First-principles data

DFT (r2SCAN) predicts that tetragonal Zn2InSb2 (zinc indium antimonide) (space group #139) (+1.2% biaxial strain parallel to (110)) has a volume of 26 Å³ per atom.
DFT (PBEsol) gives tetragonal Ta-Nb-W-Mo compound TaNb5W4Mo2 (space group #107) a volume of 16 Å³ per atom.
SevenNet-0 (machine-learned potential) gives C7Si (space group P-4m2) a volume of 6 Å³ per atom.
DFT (r2SCAN) gives trigonal GaAlSb2 (gallium aluminum antimonide) (space group #156) a volume of 29 Å³ per atom.
r2SCAN+D3(BJ) gives orthorhombic Li2UO4 (lithium uranium oxide) (space group #65) a volume of 12 Å³ per atom. In experiments on Li2UO4 (Pnma), the volume is 11.73 Å³/atom (diffraction).
SG4 predicts that stannite-type Cu2ZnSnSe4 has a volume of 23 Å³ per atom. In the lab, Cu2ZnSnSe4 (I-42m) shows a volume of 22.93 Å³/atom (diffraction).
GFN1-xTB (tight binding) predicts that trigonal Ge3Sn8C (space group #156) (-3% biaxial strain parallel to (0001)) has a volume of 27 Å³ per atom.
PET-OMat-S (machine-learned potential) gives monoclinic K2PdZn2Cl8 (potassium palladium zinc chloride) (space group #12) a volume of 32 Å³ per atom.